Computed values

1. HgNF (P21/c): hybrid DFT (HSE06) computed electronic band gap 2.97 eV
2. half-Heusler CuMgSb (F-43m): hybrid DFT (HSE06) computed electronic band gap 0.00 eV
3. La-Ag-Al compound La2Ag2Al3 (C2/m): DFT (r2SCAN) computed electronic band gap 0.00 eV
4. SmRbGeS4 (P21/m): hybrid DFT (HSE06) (remark: 4f levels left out) computed electronic band gap 3.12 eV
5. promethium samarium holmium nitride (PmSmHo2N4) (P2/m): hybrid DFT (HSE06) (remark: 4f levels left out) computed electronic band gap 0.71 eV
6. ordered HfSe1.5S0.5 (Pmn21): hybrid DFT (HSE06) computed electronic band gap 1.28 eV [measured: HfSe1.5S0.5 (alloy, P-3m1): band gap = 1.35 eV (300 K, optical absorption edge)]
7. Ba-Au-Ga compound BaAuGa3 (I4mm): DFT (r2SCAN) computed electronic band gap 0.00 eV
8. ZnIn3AsSe4 (P1): hybrid DFT (HSE06) computed electronic band gap 1.67 eV
9. CdO2Cl2 (C2/m): hybrid DFT (HSE06) computed electronic band gap 4.93 eV
10. BiNaTeS (R3m): r2SCAN+rVV10 computed electronic band gap 1.76 eV
11. barium titanium arsenide (BaTiAs2) (Cmcm): hybrid DFT (HSE06) computed electronic band gap 0.00 eV
12. La3P2S (Immm): r2SCAN+rVV10 computed electronic band gap 0.00 eV
13. BaSrMnTe3 (Pnma): hybrid DFT (HSE06) computed electronic band gap 2.08 eV
14. sodium ytterbium bromide (Na3YbBr6) (C2): hybrid DFT (HSE06) computed electronic band gap 2.65 eV
15. nickel cobalt fluoride (NiCo2F6) (P42/mnm): hybrid DFT (HSE06) computed electronic band gap 5.11 eV
16. double perovskite MnNiNd2O6: hybrid DFT (HSE06) (remark: 4f levels left out) computed electronic band gap 2.86 eV